Computed values

formula & symmetry & case & experiment & theory & remark & calculated energy band gap [eV] \\
\hline
HgBr & I4/mmm, tetragonal & cell parameters taken from HgI & - & HSE & - & 3.4 \\
Sc2Ge2Te5 & P-3m1 & +4.5% biaxial strain in the (0001) plane & - & PBEsol0 & - & 1.5 \\
PbTiO3 & Amm2 & - & - & GGA-PBEsol & - & 2.1 \\
Ta$_2$SiC & P4/mmm, tetragonal & - & - & GGA-PBE & - & 0.0 \\
RuCoPtSi$_6$ & Imm2, orthorhombic & - & - & WC & - & 0.0 \\
Sc2In2Al3N7 & R3m & -2% biaxial strain in the (0001) plane & - & r²SCAN & - & 1.1 \\
Hf2GeSiO8 & I-4 & - & - & PBE0@PBE & - & 7.3 \\
Cu$_4$Zn & P$\bar{6}$m2, hexagonal & - & - & vdW-DF-cx & - & 0.0 \\
Pb$_3$ZrTi$_2$O$_9$ & Pmm2, orthorhombic & - & - & PBEsol0 & - & 4.1 \\
Na$_2$Si$_2$O$_5$ & Ccc2, orthorhombic & under biaxial strain of +0.5% in the (001) plane & - & r²SCAN & - & 5.0 \\
SbVSe$_4$ & P$\bar{6}$m2, hexagonal & +1% strain applied along the [11$\bar{2}$0] axis & - & r²SCAN & - & 0.0 \\
ordered Mg$_{0.25}$Cd$_{0.5}$Zn$_{0.25}$O & P3m1, trigonal & under biaxial strain of -3% in the (0001) plane & - & HSEsol & - & 1.2 \\
Ti$_2$Ga$_6$C & Fm$\bar{3}$m, cubic & - & - & GGA-PBE & - & 0.0 \\
RuNiGe$_2$ & P2$_1$/m, monoclinic & under biaxial strain of -1.2% in the (001) plane & - & LDA & - & 0.0 \\
InCl$_2$ & Pnna, orthorhombic & - & - & PW91 & - & 2.5 \\
Sn2GeGa5 & P3m1 & - & - & r²SCAN & - & 0.0 \\
ordered AlAs$_{0.5}$Sb$_{0.5}$ & Pmm2, orthorhombic & - & - & LAK & - & 1.6 \\
lanarkite (Pb$_2$SO$_5$) & - & - & - & r²SCAN & - & 3.6 \\
cristobalite-like BPO$_4$ & - & - & - & HSE06@PBE & - & 9.4 \\
W2S3Se & - & sheet & - & HSE & - & 2.2 \\
TaW2MoC4 & Amm2 & on the lattice of TaW2MoN4 & - & r²SCAN & - & 0.0 \\
GeTe & - & 2D form & - & GGA-PBE & - & 0.9 \\
VNbTa$_2$Si$_2$ & Amm2, orthorhombic & under an applied pressure of 6 GPa & - & optB88-vdW & - & 0.0 \\
Co$_2$PI & P$\bar{6}$m2, hexagonal & - & - & HSEsol & - & 0.0 \\
ordered Ge$_{0.5}$Si$_{0.5}$O$_2$ & Cmmm, orthorhombic & under biaxial strain of -0.75% in the (001) plane & - & GW (G₀W₀@PBE) & - & 5.1 \\
PbRuO$_3$ & Pm$\bar{3}$m, cubic & under an applied pressure of 7.5 GPa & - & HSE & - & 0.0 \\
Mg2SnSiN4 & I-4 & +2% biaxial strain in the (001) plane, other dimensions held & - & PBE+D3 & - & 2.0 \\
wurtzite BN & - & - & BN (hexagonal, P63/mmc): band gap = 6.4 eV (approximate) & MS2 & - & 5.7 \\
GaN & - & - & band gap = 3.45 eV (hexagonal) & GW (G₀W₀@PBE) & - & 2.9 \\
IF3 & Cmc21 & - & - & SCAN & - & 2.1 \\
PbSnSSe & R3m, rhombohedral & - & - & GW (G₀W₀@PBEsol) & doubtful: the step to a band edge, which was taken from another method's bands, may not hold here & 0.0 \\
Ba$_2$BiTaO$_6$ & P2$_1$/c, monoclinic & cell parameters taken from Sr$_2$BiTaO$_6$ & Ba2BiTaO6 (R-3): band gap = 3.2 eV (film, 40 nm, optical absorption) & r²SCAN & - & 0.0 \\